compound & symmetry & system & theory & mean atomic volume [Å^3/atom] & lab value \\
\hline
In2GaAlAs4 & Pm & +3% biaxial strain in the (100) plane & DFT-PBE & 28 & - \\
PdCu$_{5}$Sn$_{2}$ & Pmm2, No. 25 & - & PET-OMat-S (machine-learned potential) & 15 & - \\
ordered Si$_{0.5}$Ge$_{0.25}$Sn$_{0.25}$ & P3m1, No. 156 & +1.2% biaxial strain parallel to (10$\bar{1}$0) & GFN1-xTB (tight binding) & 25 & - \\
fluorite-type nickel disilicide & - & pressurized to 12 GPa & DFT-PBE & 13 & NiSi2 (Fm-3m) at ambient pressure: volume 13.17 Å³/atom (diffraction) \\
Mg$_{3}$PdCo$_{8}$ & P$\bar{4}$m2, No. 115 & - & DFT-PBEsol & 13 & - \\
ZrSi$_{2}$N$_{4}$ & Pm, No. 6 & - & PET-OMAD-S (machine-learned potential) & 12 & - \\
AuCu$_{2}$Sn & P$\bar{6}$m2, No. 187 & - & SevenNet-l3i5 (machine-learned potential) & 18 & - \\
PbZnSSe & P$\bar{6}$m2, No. 187 & - & rev-vdW-DF2 & 29 & - \\